DFT results

Q: What does CHGNet 0.3.0+D3(BJ) (machine-learned potential) give for zinc-blende gallium phosphide (F-43m, No. 216) (remark: without LO-TO splitting)?
A: The highest Γ-point phonon frequency is 242 cm-1.
Experiment gives it a highest zone-centre phonon of 365 cm⁻¹ (zincblende, quoted experimental phonon frequency).

Q: What does SevenNet-l3i5 (machine-learned potential) give for Cs<sub>2</sub>SnBr<sub>3</sub>I<sub>3</sub> (R3m, No. 160) (remark: without LO-TO splitting)?
A: The highest Γ-point phonon frequency is 173 cm-1.

Q: What does PET-MAD-S 1.6 (machine-learned potential) give for CdZnSeTe (R3m) (remark: without LO-TO splitting)?
A: The highest Γ-point phonon frequency is 203 cm-1.

Task: estimate the DFT-PBEsol result for half-Heusler NbCoSb (F-43m, No. 216) ((001) in-plane biaxial strain of +2.4%, no out-of-plane cell relaxation) (remark: without LO-TO splitting).
Answer: highest Γ-point phonon frequency 211 cm-1

Task: estimate the PET-OMAD-S (machine-learned potential) result for β′-MgAg (under uniaxial strain of +3% in the [110] direction) (remark: without LO-TO splitting).
Answer: highest Γ-point phonon frequency 216 cm-1

Q: What does Stillinger-Weber (force field) give for wurtzite HgTe (P63mc) (-1.2% biaxial strain in the (11-20) plane) (remark: without LO-TO splitting)?
A: The highest Γ-point phonon frequency is 173 cm-1.
Experimentally, HgTe (zinc blende, F-43m) has a highest zone-centre phonon of 116 cm⁻¹ (film, 1.5 K, resonant Raman scattering).

Q: What does DFT-PBEsol give for CuAu-I ordered InGaAs<sub>2</sub> (under uniaxial strain of +2% in the [110] direction) (remark: without LO-TO splitting)?
A: The highest Γ-point phonon frequency is 235 cm-1.

Q: What does DFT-PBE give for ZnSiN<sub>2</sub> (zinc silicon nitride) (P3m1, No. 156) (at p = 9 GPa) (remark: without LO-TO splitting)?
A: The highest Γ-point phonon frequency is 1028 cm-1.

Task: estimate the MACE-MPA-0 (machine-learned potential) result for BaHfO2S (P4/mmm) (remark: without LO-TO splitting).
Answer: highest Γ-point phonon frequency 358 cm-1

Q: What does DFT-PBEsol give for zinc-blende indium phosphide (F-43m, No. 216) (remark: without LO-TO splitting)?
A: The highest Γ-point phonon frequency is 295 cm-1.
Experimentally, it has a highest zone-centre phonon of 302 cm⁻¹ (zinc blende, confocal micro-Raman).

Q: What does rigid-ion Morse (force field) give for rhombohedral barium titanate ((0001) in-plane biaxial strain of +2.4%, no out-of-plane cell relaxation) (remark: doubtful; without LO-TO splitting)?
A: The highest Γ-point phonon frequency is 615 cm-1.
In experiments on unstrained BaTiO3 (R3m), the highest zone-centre phonon is 522 cm⁻¹ (single crystal, Raman scattering).

Q: What does MEAM (force field) give for 9R lithium (R-3m, No. 166) (remark: without LO-TO splitting)?
A: The highest Γ-point phonon frequency is 227 cm-1.

Task: estimate the DFT-PBE result for LaLuAl2O6 (I-42m) (remark: without LO-TO splitting).
Answer: highest Γ-point phonon frequency 736 cm-1

Task: estimate the PW91 result for lonsdaleite (C) (P63/mmc) (remark: without LO-TO splitting).
Answer: highest Γ-point phonon frequency 1294 cm-1
In experiments on C (diamond, Fd-3m), the highest zone-centre phonon is 1332 cm⁻¹ (single crystal, T2g, Raman).

Q: What does PET-OMat-S (machine-learned potential) give for CaHfPd<sub>10</sub> (P6/mmm, No. 191) (remark: without LO-TO splitting)?
A: The highest Γ-point phonon frequency is 308 cm-1.

Q: What does PBE+D3 give for Cd<sub>2</sub>SeTe (P3m1, No. 156) (biaxial ε<sub>∥</sub> = -1.5%, (0001) plane) (remark: without LO-TO splitting)?
A: The highest Γ-point phonon frequency is 179 cm-1.